First-principles data

PNO2Br6 (C2/m, #12) / HSE06+D3(BJ) / theoretical smallest direct gap 1.574 eV
Al4N3P (Cm, #8), sheared by +0.75% between the [010] and [100] axes / GAM / theoretical smallest direct gap 0.904 eV
PbBiO2I (I4mm) / HSE06 / theoretical smallest direct gap 3.100 eV / median energy of the optical transitions 6.274 eV
InNaCs2Cl4 (P2/m, #10) / HSE06 / theoretical smallest direct gap 3.949 eV
AlBP2 (P-4m2, #115), biaxial ε_∥ = +0.5%, (001) plane / B3LYP / theoretical smallest direct gap 2.244 eV
TaAgO3 (C2/m, #12), biaxial ε_∥ = +0.8%, (010) plane / PBEsol / theoretical smallest direct gap 1.808 eV
Mo2WSTe3Se2 (Cm, #8), biaxial ε_∥ = -3%, (001) plane / RS-DDH / theoretical smallest direct gap 1.689 eV
Al2GaSc2N5 (I-4m2, #119) / HSE06 / theoretical smallest direct gap 3.769 eV
Sn3S2Se4 (P-3m1, #164), biaxial ε_∥ = +3%, (0001) plane / HSE12s / theoretical smallest direct gap 1.631 eV
Hg4MgSTe4 (I-4m2, #119) / MGGAC / theoretical smallest direct gap 0.879 eV
Ga3AlAsSb3 (Pmm2, #25) / HSE06 / theoretical smallest direct gap 0.943 eV
chalcopyrite CdGeP2, biaxial ε_∥ = -1%, (001) plane / r2SCAN / theoretical smallest direct gap 1.326 eV; vs observed: CdGeP2 (chalcopyrite, I-42d): band gap = 1.72 eV (300 K, direct, undoped)
La4Se3SCl4 (Pm, #6), biaxial ε_∥ = -1.2%, (001) plane / r2SCAN / theoretical smallest direct gap 1.786 eV
CuAu-ordered GaCuTe2 / B3PW91 / theoretical smallest direct gap 1.021 eV; vs observed: GaCuTe2 (chalcopyrite, I-42d): band gap = 1.23 eV
Mg5S4Te (I-4m2, #119), biaxial ε_∥ = +1%, (001) plane / HISS / theoretical smallest direct gap 3.292 eV
Rb6OTe2 (P-3m1, #164), fixed Cs6OTe2 cell / HSE06 / theoretical smallest direct gap 2.095 eV
Ba3SrO4 (Pm-3m), +3% shear strain between [110] and [001] / HSE06 / theoretical smallest direct gap 3.443 eV
Ti2N2O (Cmc21, #36) / LDA / theoretical smallest direct gap 2.208 eV
Al6TeO12 (R-3) / LDA+U / theoretical smallest direct gap 3.443 eV
rock-salt CaO (Fm-3m, #225), uniaxially strained by +1.6% along [110] / rev-vdW-DF2 / theoretical smallest direct gap 4.021 eV; vs observed: unstrained CaO (NaCl structure, Fm-3m): smallest direct gap = 6.88 eV (2 K, at X)
TlPbRbBr6 (P312, #149) / HSE06 / theoretical smallest direct gap 2.475 eV
sulvanite-type NbCu3S4 / DD-r2SCANH / theoretical smallest direct gap 3.416 eV
half-Heusler IrTiSb, +2.4% [110] uniaxial strain, lateral dimensions fixed / AM05 / theoretical smallest direct gap 1.605 eV; vs observed: unstrained IrTiSb (F-43m): smallest direct gap = 2.4 eV (powder, diffuse reflectance)
thortveitite-type Y2Si2O7, biaxial ε_∥ = +2%, (001) plane / HSE06 / theoretical smallest direct gap 6.361 eV